Computed values

Crystal, Symmetry, Case, Theory, Remark, Result, expt.
cubic Ba2 O6 Pb1 Ti1, Fm-3m, -, GGA-PBEsol, -, formation energy -2.50 eV per atom, -
orthorhombic Ir3 O8 Ti1, Cmmm, -1% uniaxial strain along [001], GGA-PBE, -, volume 10.8 Å³ per atom, -
cubic Bi1 In1 Ir1, F-43m, -, PET-MAD-S 1.6 (machine-learned potential), -, longitudinal speed of sound in a polycrystal 3.408 km/s; transverse speed of sound in a polycrystal 1.630 km/s; elastic Debye temperature 191.5 K, -
Ge2 Se1 Te1, -, "isolated sheet, +6% biaxial strain in its plane", HSE06@PBE, -, computed smallest direct gap 1.433 eV, -
hexagonal lanthanum oxysulphide, -, -1.2% biaxial strain in the (11-20) plane, optB88-vdW, -, "energy relative to the unstrained cell 2.964 meV/atom; mean in-plane stress, positive in tension -2.045 GPa", -
tetragonal Ba1 Fe2 Hf1 Si2, P4mm, -, SevenNet-0 (machine-learned potential), without LO-TO splitting, highest zone-center phonon frequency 400 cm⁻¹, -
trigonal Al1 As1 Ga1 Sb1, P3m1, -, LDA, -, shear modulus (Hill average) 35.54 GPa; Young's modulus (Hill average) 90.01 GPa; elastic constant C11 117.8 GPa; elastic constant C12 43.27 GPa; elastic constant C13 29.98 GPa, -
tetragonal Co1 Mn1 Ni6, P4/mmm, -, GGA-PBE, -, formation energy -0.05 eV per atom, -
hexagonal Mo1 Te4 W1, P-6m2, -, rev-vdW-DF2, -, elastic constant C33 46.69 GPa; elastic constant C44 20.82 GPa; Poisson's ratio (Hill average) 0.185, -
HfZr2Ti2N5, R-3m, -0.8% biaxial strain in the (0001) plane, SevenNet-l3i5 (machine-learned potential), -, "energy relative to the unstrained cell 1.751 meV/atom; mean in-plane stress, positive in tension -3.155 GPa", -
La3NaAu2O6, C2/m, -, GGA-PBEsol, doubtful, hole mass (harmonic mean over directions) 1.879 m_e, -
tetragonal Al1 Ga1 P2, P-4m2, +0.75% uniaxial strain along [100], GGA-PBE, -, volume 21.0 Å³ per atom, -
AgInSn2, P-3m1, -, GGA-PBEsol, -, density 7.554 g/cm³; mean distance to the nearest neighbour 2.853 Å; lattice constant a 4.524 Å; lattice constant c 5.705 Å; mean distance from the Ag site to its 8 nearest neighbours 2.853 Å, -
orthorhombic O6 Pb2 Sc1 Ta1, Pmm2, -, r²SCAN, -, longest distance from Ta to its first shell of neighbours 2.029 Å, -
tetragonal Ba1 Hf2 O6 Sr1, P4/mmm, -1% biaxial strain in the (001) plane, PET-OMAD-S (machine-learned potential), -, volume 13.8 Å³ per atom, -
SnSi4C5, P3m1, +2% uniaxial strain along [1-100], HSE06@PBE, -, computed band gap 1.74 eV, -
monoclinic Ga1 In3 N4, Pm, "+1.5% biaxial strain in the (001) plane, other dimensions held", r²SCAN, doubtful: the gap is so narrow that the bands may be crossed or inverted, computed smallest direct gap 0.121 eV, -
monoclinic Ge3 Pb1 Sn4, Pm, +1.5% shear strain between [010] and [001], GFN1-xTB (tight binding), -, energy relative to the unstrained cell 0.307 meV/atom; shear stress 0.212 GPa, -
tetragonal Cd2 Eu1 Na1, P4/mmm, on the lattice of NaEuTl2, GGA-PBE, -, density of states at the Fermi level 0.896 states/eV per atom; largest spin moment on one atom 6.626 μB, -
orthorhombic sodium ferrate(VI), Cmcm, -1.6% biaxial strain in the (001) plane, GGA-PBE, -, lowest optical phonon at the zone centre (negative if imaginary) -36.27 cm⁻¹, -
orthorhombic hafnium monosilicide, Cmmm, -, GGA-PBEsol, -, volume 17.0 Å³ per atom, HfSi (Pnma): volume 16.97 Å³/atom (diffraction)
PbGa2O4, Cc, +0.75% biaxial strain in the (001) plane, PET-OMat-S (machine-learned potential), -, "energy relative to the unstrained cell 0.699 meV/atom; mean in-plane stress, positive in tension 0.934 GPa", -
InGaSiO4, C2/m, -, AM05, doubtful: it includes the strain energy of another functional's geometry, formation energy -1.68 eV per atom, -
Co2WMoO8, P2, -, r2SCAN+rVV10, -, net magnetic moment 0.50 μB per atom, -